HgPdCs$_{2}$Cl$_{6}$ (I4/mmm), $\mathrm{Rb_{Cs}}$, 1 of 6 replaced
functional: r2SCAN
calculated widest gap near the Fermi level: 1.288 eV
calculated gap between filled and empty levels: 1.288 eV

BiSr$_{4}$Te$_{2}$Br (I4/mmm), $\mathrm{Br_{Te}}^{0}$, supercell of 32 atoms
functional: HSE06
calculated widest gap near the Fermi level: 1.594 eV
calculated gap between filled and empty levels: 0.000 eV

WLiRbO$_{4}$ (I-4), $\mathrm{V_{O}}^{0}$, supercell of 28 atoms
functional: HSE06
calculated widest gap near the Fermi level: 3.735 eV
calculated gap between filled and empty levels: 3.735 eV

InCaCl$_{3}$ (Cmcm), $\mathrm{V_{Cl}}^{0}$ (site 2 of 2), supercell of 30 atoms
functional: BEEF-vdW
calculated widest gap near the Fermi level: 2.410 eV
calculated gap between filled and empty levels: 0.590 eV

FeF$_{3}$ (I4$_{1}$/amd)
functional: HSE06
calculated widest gap near the Fermi level: 4.742 eV
calculated gap between filled and empty levels: 4.742 eV
largest spin moment on one atom: 4.275 μB
expt.: FeF3 (pyrochlore, Fd-3m): ordered moment = 3.32 μB (for Fe, neutron diffraction)

LaHCl$_{2}$ (R3m), $\mathrm{V_{La}}^{0}$, supercell of 28 atoms
functional: HSE06+D3(BJ)
remark: doubtful
calculated widest gap near the Fermi level: 2.723 eV

Zn3Al2Sn3N8 (P-4), Sc substituting for Al (site 2 of 2), 1 in 4
functional: HSE06
calculated widest gap near the Fermi level: 1.950 eV
calculated gap between filled and empty levels: 1.950 eV

YCuW2O8 (P2/c)
functional: mBEEF
calculated widest gap near the Fermi level: 1.109 eV
calculated gap between filled and empty levels: 1.109 eV

α-GaAgO$_{2}$
functional: TPSSh
calculated widest gap near the Fermi level: 1.498 eV
calculated gap between filled and empty levels: 1.498 eV
expt.: band gap = 2.4 eV (α)

wolframite-type NbScO$_{4}$, $\mathrm{Ir_{Sc}}$, 1 of 8 replaced
functional: RS-DDH
calculated widest gap near the Fermi level: 3.334 eV
calculated gap between filled and empty levels: 3.334 eV
expt.: undoped NbScO4 (monoclinic wolframite-type, P2/c): band gap = 4.8 eV (powder, UV-vis diffuse reflectance)

CdAs2 (I4122)
functional: SCAN+rVV10
calculated widest gap near the Fermi level: 0.474 eV
calculated gap between filled and empty levels: 0.474 eV
expt.: band gap = 1.0 eV (298 K)

AgYCaS$_{3}$ (C2/m), $\mathrm{P_{S}}$ (next to 4 Ag and 2 Y), 1 of 18 replaced
functional: r2SCAN+D3(BJ)-ATM
calculated widest gap near the Fermi level: 0.591 eV
calculated gap between filled and empty levels: 0.000 eV

Ga7Te10 (R32), In substituting for Ga (site 1 of 3), 1 in 14
functional: LDA
calculated widest gap near the Fermi level: 0.812 eV
calculated gap between filled and empty levels: 0.812 eV

K3Zn2F7 (I4/mmm)
functional: HSE06
calculated widest gap near the Fermi level: 6.540 eV
calculated gap between filled and empty levels: 6.540 eV

Cu$_{2}$BaO$_{2}$ (I4$_{1}$/amd), $\mathrm{Au_{Cu}}$, 1 of 12 replaced
functional: AM05
calculated widest gap near the Fermi level: 1.381 eV
calculated gap between filled and empty levels: 1.381 eV

HgCd$_{7}$Se$_{7}$Te (Cm), $\mathrm{V_{Se}}^{0}$ (site 7 of 7), supercell of 32 atoms
functional: HSE06
calculated widest gap near the Fermi level: 1.389 eV
calculated gap between filled and empty levels: 1.389 eV

GaIn$_{5}$P$_{4}$As$_{2}$ (P-4m2)
functional: r2SCAN+SOC
calculated widest gap near the Fermi level: 0.638 eV
calculated gap between filled and empty levels: 0.638 eV

SnZnCu$_{2}$S$_{4}$ (Pmn2$_{1}$)
functional: PBEsol
remark: doubtful
calculated widest gap near the Fermi level: 0.611 eV

chalcopyrite ZnGeAs$_{2}$, $\mathrm{Ta_{Ge}}$, 10% Ta-doped
functional: RS-DDH
calculated widest gap near the Fermi level: 0.555 eV
calculated gap between filled and empty levels: 0.555 eV
net spin moment of the cell: 1 μB
largest spin moment on one atom: 0.506 μB
expt.: undoped ZnGeAs2 (I-42d): band gap = 1.16 eV (thermal gap, extrapolated to 0 K, conductivity)

CuBSSe (I2$_{1}$2$_{1}$2$_{1}$), $\mathrm{Si_{B}}$, 1 of 10 replaced
functional: HSE06
calculated widest gap near the Fermi level: 2.339 eV
calculated gap between filled and empty levels: 0.000 eV

Zn$_{2}$HgSSe$_{2}$ (I-4m2)
functional: HSE12
calculated widest gap near the Fermi level: 1.709 eV
calculated gap between filled and empty levels: 1.709 eV

ScSi$_{2}$TaO$_{8}$ (I-4), $\mathrm{Ta_{Si}}^{0}$ (site 1 of 2), supercell of 24 atoms
functional: PBEsol
calculated widest gap near the Fermi level: 3.504 eV
calculated gap between filled and empty levels: 0.000 eV

Mg2V2O7 (C2/m), neutral O vacancy (4-fold site), 33-atom cell
functional: HSE06
calculated widest gap near the Fermi level: 2.409 eV
calculated gap between filled and empty levels: 2.409 eV
net spin moment of the cell: 2 μB
largest spin moment on one atom: 0.761 μB

delafossite AlCuO$_{2}$ (R-3m)
functional: DD-r2SCANH
calculated widest gap near the Fermi level: 4.015 eV
calculated gap between filled and empty levels: 4.015 eV